DFT results

compound & space group & case & method & remark & result & experiment \\
\hline
tetragonal RbKSi2 & #112 & - & r2SCAN & - & electronic permittivity by r2SCAN 5.31 & - \\
hexagonal LaNb3O6 & #193 & - & r2SCAN & - & formation energy -2.99 eV/atom & - \\
triclinic NiNbO3 & #2 & - & r2SCAN+rVV10 & - & largest atomic moment 1.58 μB; magnetisation 0.00 T; lead of parallel spins over the best other order -18 meV per magnetic atom & - \\
trigonal LiGdMg2Mo6O16 & #156 & - & r2SCAN+U & - & bulk modulus 149 GPa & - \\
orthorhombic Fe5Co6Al & #71 & single copper impurity atom & r2SCAN & - & heat of solution of Cu 0.51 eV; heat of solution of Cu at saturation 0.51 eV; change of volume by one atom of Cu -2.8 Å³; excess of the heat at saturation over that from the element 0.00 eV & - \\
orthorhombic ZrNiSb & #62 & temperature: 1600 & PET-MAD, by classical dynamics & - & mean linear thermal expansion from 300 K to 1600 K in dynamics under a universal potential 19.8 10⁻⁶/K & - \\
orthorhombic Sr2MgGeO5 (211) surface & #46 & - & r2SCAN & may be polar & surface energy 1.11 J/m2 & - \\
CuAl2Sn2As5 & C2 & - & r2SCANh & - & calculated least direct gap 1.04 eV; calculated band gap with spin-orbit coupling 0.99 eV; density 5.00 g/cm³; energy above competing phases 13 meV/atom & - \\
tetragonal TiRh3Zn2 & #129 & - & r2SCAN & - & density 9.89 g/cm³; energy above competing phases 7 meV/atom; cohesive energy 4.73 eV/atom; states at Fermi level 0.33 per eV per atom & - \\
pyrite-type RhSe2 & - & - & r2SCAN+rVV10 & - & density 7.92 g/cm³; energy above competing phases 48 meV/atom; cohesive energy 4.22 eV/atom; states at Fermi level 0.76 per eV per atom & density 8.012 g/cm³ (pyrite, powder, X-ray density) \\
trigonal Cd(OH)Cl (0001) surface & #164 & - & HSE06, as a correction to r2SCAN & - & ionisation energy by HSE06 8.87 eV; electron affinity by HSE06 5.37 eV & - \\
tetragonal NaBaTeF & #129 & - & r2SCAN & - & density 4.61 g/cm³; energy above competing phases 19 meV/atom; cohesive energy 4.08 eV/atom & - \\
tetragonal Ac2NiO4 & #139 & - & r2SCAN+U & - & net magnetic moment 0.00 μB/atom & - \\
orthorhombic RuGa2 & #70 & - & r2SCAN & - & formation energy -0.44 eV/atom & formation enthalpy -123 kJ/mol, or -0.425 eV per atom (give or take 0.017, by direct synthesis calorimetry) \\
tetragonal Fe2CoNi3 & #123 & - & r2SCAN & - & density 8.63 g/cm³; cohesive energy 4.73 eV/atom; states at Fermi level 0.706 per eV per atom & - \\
orthorhombic Cu3P4S3I3 & #62 & interstitial hydrogen atom & r2SCAN+rVV10, against HSE06's band edges & - & defect's deepest level, from the nearer band edge 1.10 eV; defect's donor level, below the conduction-band bottom 1.59 eV; defect's acceptor level, above the valence-band top 1.10 eV & - \\
triclinic Bi16AuZr15O56 & #1 & - & r2SCAN & - & density 7.37 g/cm³; cohesive energy 5.69 eV/atom & - \\
monoclinic Ag4Ru4O13 & #13 & neutral vacant oxygen site, O-rich conditions & r2SCAN & - & formation energy 0.67 eV & - \\
orthorhombic LaNi4Si & #65 & - & r2SCAN & - & formation energy -0.50 eV/atom & - \\
YScO3 & R3c & - & HSE06 & - & volume 12.8 Å³/atom & - \\
tetragonal ThOs2P2 (201) surface & #129 & - & r2SCAN & - & work function 4.28 eV & - \\
cubic Lu4C3 (100) surface & #220 & - & r2SCAN+rVV10 & - & semilocal ionisation energy 3.31 eV; semilocal electron affinity 2.59 eV & - \\
trigonal TaVC & #156 & - & r2SCAN & - & density 10.92 g/cm³; energy above competing phases 58 meV/atom; cohesive energy 7.32 eV/atom; states at Fermi level 0.30 per eV per atom & - \\
tetragonal LuCo2P2 & #139 & - & r2SCAN & - & formation energy -0.99 eV/atom & - \\
orthorhombic Y3Bi5O8I8 & #35 & - & r2SCAN+rVV10 & - & formation energy -1.82 eV/atom & - \\
orthorhombic VFe3B4 & #59 & - & r2SCAN & - & shear modulus 194 GPa; Young's modulus 464 GPa & - \\
tetragonal Ni2PtCu2Al5 & #123 & - & r2SCAN & - & volume 12.7 Å³/atom & - \\
monoclinic Pd6InBi11 & #5 & - & r2SCAN & - & shear modulus 19 GPa; Young's modulus 54 GPa & - \\
orthorhombic TaPt2 & #71 & neutral vacant platinum site & r2SCAN with the RPA's correction & - & energy of a vacancy of Pt with the RPA's correction 2.86 eV & - \\
triclinic BiNb5O15 & #2 & - & r2SCAN & - & calculated band gap 1.41 eV & - \\
trigonal Pd2OsTe6 (0001) surface & #162 & slab: large & RPBE & - & adsorption energy of H by RPBE 0.04 eV; adsorption energy of OOH by RPBE 4.24 eV; adsorption energy of H less that of OOH by RPBE -4.20 eV & - \\
orthorhombic La2SnO5 & #62 & substitutional calcium on the lanthanum site & the study of a defect (r2SCAN, against HSE06's band edges, with one trapped carrier's self-interaction removed) & - & defect's formation energy in mid-gap, under the growth that favours it 0.83 eV & - \\